Formula & Space group & System & Theory & Result & experiment \\
\hline
Li4MnO3 & Imm2 & - & DFT-r2SCAN & largest site-resolved magnetic moment 3.64 Bohr magnetons; μ_0M_s 0.00 T; magnetic energy difference ΔE = E_other − E_FM (lowest-energy other order) -122 meV per magnetic atom & - \\
RbFeF3 & C2/m & - & r2SCAN+rVV10 & largest site-resolved magnetic moment 3.45 Bohr magnetons; μ_0M_s 0.32 T; magnetic energy difference ΔE = E_other − E_FM (lowest-energy other order) -28 meV per magnetic atom & RbFeF3 (Pm-3m): ordered moment = 4.6 μB (for Fe); RbFeF3 (phase not stated): saturation moment per atom = 0.103 μB (1.46 K, weak spontaneous moment) \\
Be3CrO5H & P-3m1 & - & r2SCAN+rVV10 & calculated density 3.60 g/cm^3 & - \\
Na2CuSiO4 & Pc & - & DFT-r2SCAN & formation energy per atom -2.02 eV atom⁻¹ & - \\
Ru2VGe & Fm-3m & - & DFT-r2SCAN & atomic volume 13.4 A^3/atom & - \\
CsGdO2 & R-3m & - & DFT-r2SCAN & largest site-resolved magnetic moment 6.87 Bohr magnetons; μ_0M_s 0.00 T; magnetic energy difference ΔE = E_other − E_FM (lowest-energy other order) -4 meV per magnetic atom & - \\
Ni5Al3Si & P-62m & - & the learned potential PET-OMATPES, at its own relaxed structure and not DFT's & volume V after geometry optimisation with a machine-learned force field 11.60 A^3/atom; formation energy from a machine learning potential at its own optimized geometries -0.489 eV atom⁻¹; formation energy with respect to competing phases, with relaxations and energies from the same ML interatomic potential 136 meV atom⁻¹ & - \\
Rh8Ag4Te5 & I4/m & - & DFT-r2SCAN & atomic volume 18.0 A^3/atom & - \\
Ba2Ni3Pd12Ag2 & R-3m & - & DFT-r2SCAN & bulk modulus B 118 GPa & - \\
KAlS2 & C2 & no spin & DFT-PBE & calculated density 2.07 g/cm^3; E_coh 3.84 eV atom⁻¹ & - \\
Na6BiH2Cl & Pmn21 & - & DFT-HSE06 & calculated band gap E_g 1.95 eV & - \\
FeBr3 & R-3 & - & a test of r2SCAN+U+rVV10's magnetic order (no splitting calculated) & HSE06 mean altermagnetic band splitting 0.000 eV & - \\
LiLuSe2 & R-3m & - & r2SCAN+rVV10 & atomic volume 21.8 A^3/atom & - \\
AgBa2GaO4 & P4/mmm & - & DFT-HSE06 & calculated direct band gap 3.17 eV & - \\
Hf2Zr2Al2Si & Cmmm & - & DFT-r2SCAN & calculated density 7.88 g/cm^3; decomposition energy ΔE_d (compound minus competing phases) 132 meV atom⁻¹; E_coh 5.65 eV atom⁻¹; density of states at the Fermi level 0.50 per eV per atom & - \\
PuVO4 & I41/amd & - & r2SCAN+U & net magnetic moment μ 0.00 Bohr magnetons per atom & - \\
Na4Ba5Pd5 & Pm & - & DFT-PBEsol & net magnetic moment μ 0.00 Bohr magnetons per atom & - \\
Ba4As3 & I-43d & - & HSEsol & net magnetic moment μ 0.09 Bohr magnetons per atom & - \\
NbWO4 & P21 & - & DFT-r2SCAN & calculated density 8.24 g/cm^3; decomposition energy ΔE_d (compound minus competing phases) 52 meV atom⁻¹; E_coh 6.72 eV atom⁻¹ & - \\
GaAl3N4 & Pmn21 & - & DFT-HSE06 & calculated direct band gap 4.97 eV & Al0.75Ga0.25N (alloy, wurtzite, P63mc): band gap = 5.25 eV (film, 300 K, deep-UV photoluminescence) \\
CsTcO4 & Pnma & - & an optimally tuned hybrid (PBE-based, with a spin-orbit correction) & excess of the minimum direct energy gap over E_g as predicted by the optimally tuned hybrid 0.04 eV & - \\
CsVF3 & P63/mmc & - & DFT-PBE & calculated density 4.21 g/cm^3; decomposition energy ΔE_d (compound minus competing phases) 84 meV atom⁻¹; E_coh 4.54 eV atom⁻¹ & - \\
La2O3 & Pnma & - & DFT-PBEsol & net magnetic moment μ 0.00 Bohr magnetons per atom & - \\
Nb3TeI4Cl3 & P3m1 & - & r2SCAN+rVV10 & calculated density 5.25 g/cm^3; decomposition energy ΔE_d (compound minus competing phases) 2 meV atom⁻¹; E_coh 4.01 eV atom⁻¹ & - \\